DFT results

| Crystal | Symmetry | Case | experiment | Theory | Remark | Result |
|---|---|---|---|---|---|---|
| SiSTe | R-3m, No. 166 | +0.75% biaxial strain in the (0001) plane | - | rVV10 | - | lowest ω_opt(Γ) (< 0 if imaginary) 24.05 cm^-1 |
| NiTa2O6 | C2/m | - | - | HSE06 | - | electron effective mass 2.21 m_e |
| SrBaAgBi | F-43m | on the lattice of SrCaAgBi | - | SCAN | doubtful | density of states within about 0.2 eV of the Fermi energy 0.046 states/eV per atom |
| PdCoO2 delafossite | - | +1.2% shear strain between [11-20] and [1-100] | unstrained PdCoO2 (R-3m): resistivity 3.65 μΩ cm (in the basal plane, 300 K, four top contacts) | r2SCAN | - | bulk resistivity at room temperature 4.8 μΩ·cm |
| Ru2NiAl3 intermetallic | P4/mmm, No. 123 | - | - | HSE06 | - | atomic volume 12.8 Å^3/atom |
| Ta3Mo intermetallic | P4/nmm, No. 129 | - | - | PBEsol | - | phonon-limited in-plane resistivity ρ_ab at room temperature 11.30 μΩ·cm; ρ_ph(300 K) along c 18.05 μΩ·cm; electron-phonon coupling parameter 0.708; mean free path of electrons at room temperature 5.385 nm |
| SrSn2Bi intermetallic | P4/mmm, No. 123 | - | - | PET-MAD-S 1.6 (machine-learned potential) | - | Voigt–Reuss–Hill shear modulus 15.91 GPa; Hill-averaged Young's modulus 42.32 GPa; stiffness matrix element C11 56.94 GPa; stiffness matrix element C12 32.05 GPa; stiffness matrix element C13 35.32 GPa; stiffness matrix element C33 55.21 GPa |
| SnSi6C | P3m1, No. 156 | - | - | HSE06 | without LO-TO splitting | highest Γ-point phonon frequency 624 cm^-1 |
| strontium tin phosphide SrSnP | P4/nmm, No. 129 | - | - | r2SCAN+rVV10 | - | atomic volume 28.3 Å^3/atom |
| CsNa2YCl6 | R3 | - | - | r2SCAN | without LO-TO splitting | highest Γ-point phonon frequency 268 cm^-1 |
| cubic Cs2NaAlF6 | - | -2% biaxial strain in the (001) plane | - | r2SCAN | without LO-TO splitting | highest Γ-point phonon frequency 536 cm^-1 |
| rutile SnO2 | P4_2/mnm, No. 136 | -1% biaxial strain in the (100) plane | unstrained SnO2 (rutile, P42/mnm): band gap 3.6 eV (direct, low temperature) | HSE06 | - | computed band gap 2.92 eV |